Task: estimate the DFT (r2SCAN) result for an orthorhombic Mn5Pt7(0 0 1) slab [No. 47].
Answer: E_surf 1.93 J m⁻²

Task: estimate the Boltzmann equation in the hybrid HSE06+D3 result for tetragonal Ga2Te5 [No. 87] (temperature: 300).
Answer: HSE06-BTE ⟨κl⟩ at room temperature 3.19 W/m·K, HSE06 Boltzmann-transport lattice thermal conductivity κl along the poorest-conducting direction at room temperature 2.88 W/m·K, ratio of maximum to minimum directional lattice thermal conductivity at room temperature from the Boltzmann transport equation with HSE06 1.32, average phonon broadening relative to mode frequency at room temperature from the BTE with the HSE06 hybrid functional 1.22 % and fractional contribution of the wave-like channel to κph at room temperature (BTE, HSE06 force constants) 1.65 %

Q: What does DFT (r2SCAN) give for Li3GeSb3Te7 [R3m]?
A: The magnetization M is 0.00 μ_B/atom.

Task: estimate the DFT (r2SCAN) result for orthorhombic ReMn2B [No. 63].
Answer: magnetization M 0.00 μ_B/atom

Task: estimate the DFT (r2SCAN) result for tetragonal ordered In0.8Ga0.2N [No. 82].
Answer: average volume per atom 14.7 Å³ per atom

Task: estimate the Boltzmann equation in r²SCAN+U result for tetragonal ordered Hf0.25Ti0.75O2 [No. 115] (temperature: 300).
Answer: directionally averaged κL at room temperature (BTE, r2SCAN+U) 4.24 W/m·K, lowest directional κL at room temperature (r²SCAN+U) 1.60 W/m·K, r2SCAN+U anisotropy ratio (max/min) of the lattice thermal conductivity at room temperature 3.5, average frequency-normalised phonon broadening at room temperature at the r2SCAN+U level 5.5 % and coherence fraction κC/κL at room temperature (r2SCAN+U, BTE) 19.06 %

Task: estimate the DFT (r2SCAN) result for orthorhombic NiTe2 [No. 62].
Answer: spin polarization of the current (negative for minority spin) 0.00 %, ħω_p (minimum over directions) 3.68 eV, highest Drude plasma frequency along any direction 4.07 eV, ρ0λ 18.0 10⁻¹⁶ Ω m², product of bulk resistivity and mean free path along the most favourable axis 16.3 10⁻¹⁶ Ω m² and product of bulk resistivity and mean free path along the least favourable axis 19.4 10⁻¹⁶ Ω m²

Task: estimate the DFT (r2SCAN) result for tetragonal Fe3Co4 [No. 139].
Answer: magnetization M 2.28 μ_B/atom

Q: What does DFT (r2SCAN) give for triclinic Ga2Al3BiSb3As [No. 1]?
A: The enthalpy of formation is -0.25 eV per atom.

Q: What does DFT (r2SCAN) give for a tetragonal TiAl4(1 2 1) slab [No. 87]?
A: The work function Φ is 4.13 eV.

Q: What does DD-r²SCANH with spin-orbit coupling give for γ-GaSe?
A: The calculated band gap is 2.18 eV.
In experiments on it, the band gap is 2.0 eV.

Q: What does r²SCAN, from the optical spectrum give for Ca9Pd [P63/mcm] (wavelength: 633, thickness: 10)?
A: The plasma frequency ωp of the free electrons is 2.21 eV.

Q: What does r²SCAN+rVV10 give for monoclinic Be2ClF7 [No. 9]?
A: The shear elastic modulus is 10 GPa and the elastic modulus (E) is 25 GPa.

Task: estimate the DFT (r2SCAN) result for MgFeH3 [Pm-3m].
Answer: average volume per atom 7.1 Å³ per atom

Q: What does Boltzmann equation in PET-MAD, on a structure that the potential relaxed and DFT didn't give for orthorhombic CuCdPtSnO6 [No. 51] (temperature: 300)?
A: The κC/(κP + κC) at room temperature (phonon BTE, ML potential) is 2.14 %, the proportion of heat-carrying phonon scattering due to 4-phonon interactions at room temperature (Peierls-Boltzmann equation, machine-learning force field) is 9.3 %, the phonon mean free path at which the normalized cumulative κL reaches 0.5 (BTE with an MLFF, T = 300 K) is 47.7 nm, the 300 K lattice thermal conductivity (LTC) along a from the Peierls–Boltzmann equation using a machine-learned potential is 12.10 W/m·K, the lattice thermal conductivity along the b axis at room temperature from the Boltzmann transport equation with a machine-learning potential is 20.69 W/m·K and the phonon thermal conductivity along the c axis at room temperature from the BTE with an ML potential is 8.16 W/m·K.

Task: estimate the revTPSS result for monoclinic LaB3 [No. 15].
Answer: enthalpy of formation -0.56 eV per atom

Q: What does r²SCAN, of the electrons alone, at long wavelengths give for alpha-GeTe [No. 160]?
A: The birefringence δ is 0.746 and the real part of the refractive index is 6.072.
As measured, it has a refractive index of 6 (distorted rock-salt, electronic part, low-frequency (long-wavelength) limit).

Q: What does DFT (r2SCAN) give for a tetragonal Rh3ZnGa2(1 1 0) slab [No. 123]?
A: The work function Φ is 4.72 eV.

Task: estimate the hybrid DFT (HSE06) result for orthorhombic Zn2SiS2 [No. 44] (temperature: 300).
Answer: κL,c (300 K, BTE, HSE06) 12.01 W/m·K

Q: What does r²SCAN+rVV10 give for orthorhombic CdGaAsS [No. 29]?
A: The theoretical density is 5.08 g/cc, the signed distance to the hull of all other phases (positive above) is 19 meV atom⁻¹ and the cohesive energy Ec is 3.22 eV per atom.

Q: What does DFT (r2SCAN) give for the (100) surface of Ag2AuGe2Si3P6 [I-42m] (remark: may be polar)?
A: The E_surf is 0.98 J m⁻².

Q: What does DFT (r2SCAN) give for tetragonal LiBePS4 [No. 82]?
A: The K0 is 40 GPa.

Task: estimate the hybrid DFT (HSE06) result for monoclinic Ba4YBi2TaO12 [No. 10].
Answer: calculated minimum direct band gap 2.65 eV

Task: estimate the HSE06+D3 result for trigonal CuInP2Se6 [No. 163].
Answer: calculated minimum direct band gap 1.39 eV, theoretical density 5.36 g/cc and signed distance to the hull of all other phases (positive above) -5 meV atom⁻¹